Within vdW-DF2, SmSeF (P4/nmm) (with the lattice vectors of SmSF) is found to have a computed band gap of 0.00 eV.
Experiment gives PbS (Fm-3m) a band gap of 0.41 eV (bulk). PbS (R3m) was studied in DFT-HSE06, where its computed band gap equals 2.10 eV.
MnMoP2 (P63/mmc) was studied in DFT-HSE06, where its computed band gap equals 0.00 eV.
Within optB88-vdW, SrCaY4O8 (Amm2) (+2.4% biaxial strain in the (001) plane, other dimensions held) is found to have a computed band gap of 3.22 eV.
MnFe7 (Fm-3m) was studied in DFT-HSE06, where its computed band gap equals 0.00 eV.
Zr3Ga (Pm-3m) was studied in DFT (LDA), where its computed band gap equals 0.00 eV.
BaAl2HfO6 (I-42m) was studied in HSE06@PBE, where its computed band gap equals 5.14 eV.
Within mBEEF, RbTe (P-62m) is found to have a computed band gap of 1.04 eV.
SrBiSeS (R3m) was studied in DFT-HSE06, where its computed band gap equals 0.00 eV.
Within DFT-HSE06, GaAl5P5As (P3m1) (-3.6% biaxial strain in the (0001) plane, other dimensions held) is found to have a computed band gap of 1.53 eV.
Within DFT (LDA), CuBGe4N4 (P-43m) is found to have a computed band gap of 0.70 eV.
When ZrTiO4 (alloy, Pbcn) is measured, the band gap is 3.65 eV (diffuse reflectance at room temperature). ZrTiO4 (P-421m) was studied in RS-DDH, where its computed band gap equals 3.88 eV.